Computed values

With DFT (PBE), we obtain for W₂NbCN₂ in P3m1, no. 156 an electronic DOS in a window of about ±0.4 eV centered on the Fermi energy of 0.518 states/eV per atom.
Calculations on Hf₃Mg₂Ba₃As₁₀ in Amm2, no. 38 (fixed Ba₃Mg₂Hf₃Sb₁₀ cell) with r²SCAN+rVV10 yield an electronic DOS in a window of about ±0.4 eV centered on the Fermi energy of 0.355 states/eV per atom.
Calculations on gamma-silver iodide (+3% (001) biaxial strain) with GFN1-xTB (tight binding) yield a V/N of 36 Å³/atom. In the lab, unstrained AgI (F-43m) shows a volume of 34.31 Å³/atom (diffraction).
Calculations on ordered In₀.₅Al₀.₅P in P3m1, no. 156 with HSE06@PBE yield a calculated smallest direct gap of 2.405 eV. Measurements on In0.5Al0.5P (alloy, F-43m) find a smallest direct gap of 2.61 eV (film, 6e+17 carriers per cm³, p-type cladding layer in laser structure, photoreflectance).
Calculations on 6H-zinc sulfide with MACE-MPA-0 (machine-learned potential) yield a V/N of 20 Å³/atom. In the lab, ZnS (10-layer polytype, P63mc) shows a volume of 19.76 Å³/atom (diffraction).
Calculations on hcp cobalt in P6₃/mmc, no. 194 (+0.8% (0001) biaxial strain) with PET-OMat-S (machine-learned potential) yield a V/N of 11 Å³/atom. When unstrained Co (P63/mmc) is measured, the volume is 11.07 Å³/atom (diffraction).
With DFT (PBEsol), we obtain for Zr3N2O3 in Cmc21 an electron effective mass of 1.17 m0.
With PBE+D3(BJ), we obtain for ReMo₃S₈ in P6̄m2, no. 187 (-1% (0001) biaxial strain) a relative change in the (0001) interplanar spacing of 0.570 %.